At the r2SCAN meta-GGA level, Gd15Bi16ScO48 (space group R3) (remark: the magnetic order is undecided) shows a max. atomic moment of 6.85 μ_B, a Js of 0.06 T and a FM stabilisation energy against the most favourable competing order of -3 meV per magnetic atom. According to HSE06 hybrid DFT, Gd3Ga5O12 (gadolinium gallium garnet) (space group Ia-3d) (remark: the magnetic order is undecided) has a max. atomic moment of 6.90 μ_B, a Js of 0.00 T and a FM stabilisation energy against the most favourable competing order of 0.0 meV per magnetic atom. At the r2SCAN+U level, BiNiO3 (space group P-1) shows a max. atomic moment of 1.66 μ_B, a Js of 0.00 T and a FM stabilisation energy against the most favourable competing order of -57 meV per magnetic atom. As measured, it has an ordered moment of 1.76 μB (for Ni, 5 K, neutron powder diffraction). At the r2SCAN meta-GGA level, YFe5Al7 (space group Imm2) shows a max. atomic moment of 2.69 μ_B, a Js of 0.65 T, a magnitude of the spin polarization at the Fermi level of 24 % and a FM stabilisation energy against the most favourable competing order of 15 meV per magnetic atom. In experiments on YFe5Al7 (I4/mmm), the saturation moment per atom is 0.446 μB (iron magnetization per formula unit). According to r2SCAN+rVV10, B2 TiIr has a max. atomic moment of 0.46 μ_B, a Js of 0.27 T, a magnitude of the spin polarization at the Fermi level of 57 % and a FM stabilisation energy against the most favourable competing order of 18.7 meV per magnetic atom. According to r2SCAN meta-GGA, VAu4 (space group I4/m) has a max. atomic moment of 2.40 μ_B, a Js of 0.00 T, a magnitude of the spin polarization at the Fermi level of 0.00 % and a FM stabilisation energy against the most favourable competing order of -101 meV per magnetic atom. Experiment gives it an ordered moment of 1 μB (for V, pulsed-field magnetization) and a saturation moment per atom of 0.184 μB (Ni4Mo type). At the r2SCAN meta-GGA level, Nb2Mn3Co (space group P63/mmc) shows a max. atomic moment of 2.76 μ_B, a Js of 0.00 T, a magnitude of the spin polarization at the Fermi level of 0.00 % and a FM stabilisation energy against the most favourable competing order of -52 meV per magnetic atom. According to r2SCAN meta-GGA, Ti3Mn2Au (space group P4/mmm) has a max. atomic moment of 2.77 μ_B, a Js of 0.00 T, a magnitude of the spin polarization at the Fermi level of 0.00 % and a FM stabilisation energy against the most favourable competing order of -7 meV per magnetic atom. At the r2SCAN meta-GGA level, Mn2Fe3Ga3 (space group Cm) shows a max. atomic moment of 3.53 μ_B, a Js of 0.00 T, a magnitude of the spin polarization at the Fermi level of 0.00 % and a FM stabilisation energy against the most favourable competing order of -19 meV per magnetic atom. According to r2SCAN+rVV10, Hg8Zn3CoTe12 (space group P1) has a max. atomic moment of 2.26 μ_B, a Js of 0.00 T and a FM stabilisation energy against the most favourable competing order of -18 meV per magnetic atom. At the r2SCAN meta-GGA level, VPd5 (space group Cmmm) shows a max. atomic moment of 1.59 μ_B, a Js of 0.00 T, a magnitude of the spin polarization at the Fermi level of 0.00 % and a FM stabilisation energy against the most favourable competing order of -16 meV per magnetic atom. According to r2SCAN meta-GGA, Cr3RhN (space group Pm-3m) has a max. atomic moment of 2.32 μ_B, a Js of 0.00 T, a magnitude of the spin polarization at the Fermi level of 0.00 % and a FM stabilisation energy against the most favourable competing order of -325 meV per magnetic atom. According to r2SCAN meta-GGA, Ag16Cu8AuO4(PO4)7 (space group P1) (remark: the magnetic order is undecided) has a max. atomic moment of 0.61 μ_B, a Js of 0.06 T and a FM stabilisation energy against the most favourable competing order of 1 meV per magnetic atom. At the r2SCAN meta-GGA level, LiMn2Ni9 (space group P4/mmm) shows a max. atomic moment of 3.51 μ_B, a Js of 1.11 T, a magnitude of the spin polarization at the Fermi level of 51 % and a FM stabilisation energy against the most favourable competing order of 9 meV per magnetic atom. At the r2SCAN meta-GGA level, MAB phase Mn2AlB2 (space group Cmmm) shows a max. atomic moment of 2.42 μ_B, a Js of 0.00 T, a magnitude of the spin polarization at the Fermi level of 0.00 % and a FM stabilisation energy against the most favourable competing order of -130 meV per magnetic atom. Experimentally, it has an ordered moment of 0.71 μB (for Mn, at 1.6 K, by neutron diffraction). At the r2SCAN meta-GGA level, NpZnGe2 (space group P4/mmm) shows a max. atomic moment of 3.43 μ_B, a Js of 0.00 T, a magnitude of the spin polarization at the Fermi level of 0.00 % and a FM stabilisation energy against the most favourable competing order of -101 meV per magnetic atom.